Formula, Symmetry, Case, Functional, Remark, Cell volume per atom [Å³/atom], experiment
VRe, R-3m, -, DFT-PBEsol, -, 14.0, -
TiAu3, Pm-3m, -, HISS, -, 17.7, -
Be2Zn3Se2Te3, R3m, -, PET-OMat-S (machine-learned potential), -, 24.5, -
C10H6N2O4, P-1, at 3 GPa, r2SCAN+D3(BJ), -, 8.6, C10H6N2O4 (P-1) at ambient pressure: volume = 10.78 Å³/atom (diffraction)
GaSCl, Amm2, -, PET-OMAD-S+D3(BJ) (machine-learned potential), doubtful: it relaxed to a cell whose proportions differ from the given one's by over 8%, 23.4, -
carbon disulphide, Cmce, -, optB88-vdW, -, 25.1, -
V5WRu4, P4/mmm, -, DFT (r2SCAN), -, 13.6, -
Hf4Ru3Zn, P4/mmm, -, DFT (r2SCAN), -, 17.1, -
TaRe3S5Te3, Pm, -, rev-vdW-DF2, -, 20.8, -
Pb5S2Se2Te, C2/m, -1.5% uniaxial strain along [010], DFT-PBEsol, -, 28.0, -
MoTaS2Se2, P-6m2, -0.8% biaxial strain in the (0001) plane, rev-vdW-DF2, -, 19.6, -
LiLaO2, R-3m, -, WC, -, 14.2, -
Ga4NAs3, Cm, at 5 GPa, SevenNet-0 (machine-learned potential), -, 19.0, -
Ba2Cu2Cd2S5, C2/m, -, PBEsol+D3(BJ), -, 21.0, -
orthorhombic tridymite (SiO2), C2221, -, DFT-PBEsol, -, 15.4, volume = 15.08 Å³/atom (diffraction)
Pb4ZnTe5, C2/m, -, DFT (r2SCAN), -, 32.9, -
BAl6As6Sb, R3m, -, DFT-PBEsol, -, 22.5, -
ZrPt4Se8Te2, P3m1, -, optPBE-vdW, -, 24.1, -
Ru2PdNi3GeSi2, Amm2, Amm2 order with 33% unlike pairs, PET-OMat-S (machine-learned potential), -, 12.7, -
MgHg4S3Se2, R3m, -, DFT-PBEsol, -, 26.1, -
K2AgBr7, I4/mmm, -, MS1, -, 37.0, -
Zr4In2AlGa, Cmmm, +2% biaxial strain in the (001) plane, DFT-PBEsol, -, 20.5, -
SnGe3S4, R-3m, -, SevenNet-0 (machine-learned potential), -, 21.3, -
arsenic(V) sulfide, C2/m, -, rev-vdW-DF2, -, 23.1, -
HfTiO4, P-421m, -, DFT-PBEsol, -, 11.3, -
Sc2FeAl4Sn2, I4/mmm, -, DFT-PBEsol, -, 18.5, -
cubic CsPbCl3, Pm-3m, +1% uniaxial strain along [110], DFT (LDA), -, 33.4, unstrained CsPbCl3 (Pm-3m): volume = 35.22 Å³/atom (diffraction)
NbCo2Ag, P4/mmm, P4/mmm order with 67% unlike pairs, PET-OMat-S (machine-learned potential), -, 13.8, -
W4NiGaS8, F-43m, -, DFT (r2SCAN), -, 17.3, -
Pd8SbP2, C2/m, -, hybrid DFT (HSE06), -, 15.2, -
C4H6N2S2Pb, Pmmn, -, r2SCAN+rVV10+SOC, -, 13.9, -
C2H6Te2, P212121, -, r2SCAN+rVV10, -, 14.1, -